| formula | space group | case | method | remark | cell volume per atom [Å³ per atom] | experimental value |
|---|---|---|---|---|---|---|
| TaPd5 | Cmmm | - | MACE-MPA-0 (machine-learned potential) | - | 15.6 | - |
| Na₂Ti₂O₅ (sodium dititanate) | C2/m, monoclinic | - | SevenNet-0 (machine-learned potential) | - | 14.2 | - |
| VF₅ (vanadium(V) fluoride) | P4/n, tetragonal | - | vdW-DF2 | - | 13.9 | VF5 (Pnma): volume 14.16 Å³/atom (diffraction) |
| GaSF | R3m, rhombohedral | at 4 GPa | r²SCAN+D3(BJ) | - | 17.4 | - |
| Sr₂PtH₄ | I4/mmm, tetragonal | -1% biaxial strain in the (001) plane | GGA-PBEsol | - | 13.9 | - |
| CoSi | Pnma | - | HISS | - | 10.9 | - |
| MgScTi₂N | P4/mmm, tetragonal | - | LDA | - | 14.9 | - |
| IrPtNi₂Ge₂ | P4mm, tetragonal | - | PET-OMat-S (machine-learned potential) | - | 13.7 | - |
| ScAl₂N₃ | Imm2, orthorhombic | - | HSE06 | - | 11.6 | - |
| L12 Pt₃Ag | - | - | LAK | - | 16.6 | volume 14.83 Å³/atom (diffraction) |
| WCu₂Al | P4mm, tetragonal | - | r²SCAN | - | 13.2 | - |
| A15 V₃Pt | - | +0.8% biaxial strain in the (001) plane | MS-PBEl | - | 13.8 | unstrained V3Pt (Pm-3n): volume 13.95 Å³/atom (diffraction) |
| Ba₂LaTaO₆ | C2/m, monoclinic | - | r²SCAN | - | 16.2 | - |
| InGa₂AlSb₄ | Amm2, orthorhombic | - | PBEsol+D3(BJ) | - | 29.1 | - |
| V₂Al₃ | C2/m, monoclinic | - | SevenNet-l3i5 (machine-learned potential) | doubtful: it relaxed to a cell whose proportions differ from the given one's by over 8% | 14.3 | - |
| ZnTe | F-43m | -1.6% uniaxial strain along [111] | GGA-PBEsol | - | 27.7 | unstrained ZnTe (F-43m): volume 28.08 Å³/atom (diffraction) |
| BeHg₃S₄ | I4̄2m, tetragonal | - | MS0 | - | 22.4 | - |
| TlSe-type In₀.₅Ga₀.₅Te | - | - | HSE06 | - | 30.7 | - |
| Ag₃AsSe₄ | P4̄3m, cubic | -0.8% biaxial strain in the (111) plane | r²SCAN | - | 26.0 | - |
| Lu₂MoO₆ | I4̄2m, tetragonal | - | PET-MAD-S 1.6 (machine-learned potential) | - | 13.4 | - |
| LiCuHfBr₆ | R3, rhombohedral | - | SevenNet-0 (machine-learned potential) | - | 31.6 | - |
| NiRhCu₈ | P2/m, monoclinic | - | GGA-PBEsol | - | 11.5 | - |
| CuCdAlS₃ | Cm, monoclinic | +2% biaxial strain in the (001) plane | GGA-PBEsol | - | 20.4 | - |
| Mg₂CdNd | Fm3̄m, cubic | - | HSE06 | - | 25.5 | - |